Computed values

crystal	space group	case	theory	remark	result	measured
ordered Sn0.25Ge0.75O2	#65	-1.5% uniaxial strain along [001]	PBE0@PBE	-	computed smallest direct gap 3.468 eV	-
cubic perovskite PbMoO3	Pm-3m	-	PET-MAD-S 1.6 (machine-learned potential)	-	volume 12.7 Å³ per atom	-
Pb4SSe2Te	C2/m	+2% uniaxial strain along [010], other dimensions held	DFT-HSE06	-	computed smallest direct gap 0.870 eV	-
CrMoO6	P21/m	-	AM05	-	hole mass (harmonic mean over directions) 1.927 m_e	-
Ni3Cu3Al2	P-4m2	-	PET-OMat-S (machine-learned potential)	-	elastic constant C44 102.9 GPa; Poisson's ratio (Hill average) 0.325; longitudinal speed of sound in a polycrystal 5.684 km/s; transverse speed of sound in a polycrystal 2.894 km/s; elastic Debye temperature 424.8 K	-
rock-salt ScN	#225	+1% uniaxial strain along [001]	RPBE	-	volume 11.8 Å³ per atom	unstrained ScN (Fm-3m): volume = 11.46 Å³/atom (diffraction)
ordered In0.5Al0.5N	#156	on the lattice of GaAlN2	DFT-PBE	-	lowest optical phonon at the zone centre (negative if imaginary) 24.84 cm⁻¹	-
Co7GeSi	P3m1	-	r²SCAN+rVV10	doubtful: it includes the strain energy of another functional's geometry	formation energy -0.13 eV per atom	-